1. trigonal ordered InTe₀.₅Se₀.₂₅S₀.₂₅ (space group P3m1), -0.5% biaxial strain in the (0001) plane: HSE calculated band-gap energy 0.62 eV
2. monoclinic AgSbPCl (space group Pm), at 1.5 GPa: MS2 calculated band-gap energy 0.00 eV
3. Nb2O5 (space group P2/m): LAK calculated band-gap energy 2.22 eV [measured: band gap 3.1 eV (monoclinic, powder, diffuse reflectance spectroscopy)]
4. trigonal VMoO₂ (space group P-3m1): GGA-PBE (remark: doubtful) calculated band-gap energy 0.00 eV
5. rhombohedral TiRuO₃ (space group R3c), -3% biaxial strain in the (0001) plane, other dimensions held: r²SCAN calculated band-gap energy 0.55 eV
6. orthorhombic ordered Na₀.₅Li₀.₅C (space group Imm2): B3LYP calculated band-gap energy 5.30 eV
7. NaY2ScS4 (space group C2/m): GGA-PBE calculated band-gap energy 0.00 eV
8. LaFeAl2O6 (space group I-42m): r²SCAN (remark: not the ground state) calculated band-gap energy 1.05 eV